DFT results

BN in F-43m, pressurized to 6 GPa by GFN1-xTB (tight binding) => mean electron mass 0.94 electron masses
GaAl2PSb2 in Cm by PBEsol => energy of formation -0.22 eV per atom
hcp Y, pressurized to 4 GPa by PBEsol => density of states within about 0.2 eV of the Fermi level 1.846 states/eV per atom, mean Fermi velocity 2.654 10⁵ m/s, shear modulus (Hill average) 27.32 GPa, Young's modulus (Hill average) 69.85 GPa, elastic constant C11 86.44 GPa, elastic constant C12 30.81 GPa [measured: Y (P63/mmc) at ambient pressure: shear modulus = 25.6 GPa (298 K); Y (hcp, P63/mmc) at ambient pressure: Young's modulus = 66.3 GPa (production-grade metal), C12 = 28.5 GPa (single crystal, 350 K); Y (hexagonal, P63/mmc) at ambient pressure: C11 = 77.9 GPa (single crystal, 298 K, adiabatic)]
CaMg2Sb2 in P-3m1 by WC => mean electron mass 0.30 electron masses
InAl2As3 in I-4m2 by PET-OMAD-S+D3(BJ) (machine-learned potential) => mean lattice thermal conductivity at 300 K 15.23 W/(m K), lattice thermal conductivity across the c axis at 300 K 17.57 W/(m K), mean lattice thermal conductivity at 300 K with a single isotope of each element 15.24 W/(m K)
bcc V, pressurized to 4 GPa by MEAM (force field) => volume 13.6 Å³ per atom [measured: V (Im-3m) at ambient pressure: volume = 13.85 Å³/atom (300 K, diffraction)]
NiCu2Al in P2/m by LDA => density of states within about 0.2 eV of the Fermi level 0.442 states/eV per atom, mean Fermi velocity 5.507 10⁵ m/s
rocksalt HfN in Fm-3m, uniaxial strain ∥ [001]: +2% by PBEsol => resistivity times mean free path, ρλ (in the basal plane) 6.440 10⁻¹⁶ Ω m², resistivity times mean free path, ρλ (along c) 6.797 10⁻¹⁶ Ω m², energy relative to the unstrained cell 7.704 meV/atom, uniaxial stress, positive in tension 10.63 GPa
rutile SnO2 in P42/mnm, at 8 GPa by LDA => theoretical band gap 1.26 eV [measured: SnO2 (P42/mnm) at ambient pressure: band gap = 3.5 eV (approximate)]
BaSr in Pm-3m by PBE+D3 => density of states within about 0.4 eV of the Fermi level 1.433 states/eV per atom
L11 AgSbTe2 by rSCAN (remark: doubtful) => density of states within about 0.2 eV of the Fermi level 0.185 states/eV per atom
rhombohedral Ni3Se2 by PET-OMAD-S (machine-learned potential) => volume 14.5 Å³ per atom [measured: volume = 15.22 Å³/atom (diffraction)]
Na4IF3 in Pm-3m by PBEsol => volume 19.8 Å³ per atom
LaCuS2 in R-3m by PBEsol => lowest optical phonon at the zone centre (negative if imaginary) 68.77 cm⁻¹
rocksalt YSe by r2SCAN => resistivity at 300 K 43.9 μΩ cm
B2 ScRu by PBEsol => bulk modulus 157 GPa
2H-SnS2, under biaxial strain of -0.5% in the (0001) plane by LDA (remark: without LO-TO splitting) => top optical phonon 341 cm⁻¹ [measured: unstrained SnS2 (P-3m1): highest zone-centre phonon = 339 cm⁻¹ (single crystal, room-temperature far-infrared reflectivity)]
HfTaNb2N4 in P4mm by PET-OMat-S (machine-learned potential) => volume 11.1 Å³ per atom
SrAlGeH in P3m1, +2% biaxial strain in (0001), no Poisson relaxation by HSE06@PBE => theoretical band gap 1.02 eV
TaNb3Ru4Sb4 in P-43m by PBEsol => hole mass (harmonic mean over directions) 0.662 m_e, shear modulus (Hill average) 72.47 GPa, Young's modulus (Hill average) 192.7 GPa, highest zone-centre vibration of the computed cell 255.7 cm⁻¹, energy of mixing from TaRuSb and NbRuSb in the F-43m structure -0.758 meV/atom, Poisson's ratio (Hill average) 0.330
Ga2InAs2Sb in I-4m2 by PET-OMAD-S (machine-learned potential) => elastic constant C44 37.65 GPa, Poisson's ratio (Hill average) 0.278, Vickers hardness (empirical estimate) 4.265 GPa, longitudinal speed of sound in a polycrystal 4.086 km/s, transverse speed of sound in a polycrystal 2.265 km/s, elastic Debye temperature 252.2 K
SrSi2 in P-3m1 by PBE => resistivity times mean free path, ρλ (in the basal plane) 31.42 10⁻¹⁶ Ω m², resistivity times mean free path, ρλ (along c) 49.55 10⁻¹⁶ Ω m²
TiSi2C3 in I-4m2, under biaxial strain of +2% in the (001) plane by PBEsol => volume 11.4 Å³ per atom
zincblende BSb by LDA => hole mass (harmonic mean over directions) 0.219 m_e
RhGa3 in Pm-3m by PBEsol (remark: doubtful) => mean Fermi velocity 4.635 10⁵ m/s
InGa2AlP4 in I-42m by HSE06@PBE => theoretical band gap 2.28 eV
NiI in Fm-3m by SevenNet-0 (machine-learned potential) => energy of formation 0.35 eV per atom
antifluorite Li2O, under biaxial strain of +1% in the (001) plane by HSE06 => theoretical smallest direct gap 6.962 eV
D022 VAl3 in I4/mmm, +3% biaxial strain in (001), no Poisson relaxation by LAK (remark: doubtful) => density of states within about 0.2 eV of the Fermi level 0.166 states/eV per atom
RuIrCuAl in P4mm by PBEsol => volume 13.0 Å³ per atom
Hf2CN in P4/mmm by PET-OMAD-S (machine-learned potential) => volume 11.8 Å³ per atom
Cd2BeSeTe2 in I-4m2 by PBE => hole mass (harmonic mean over directions) 0.219 m_e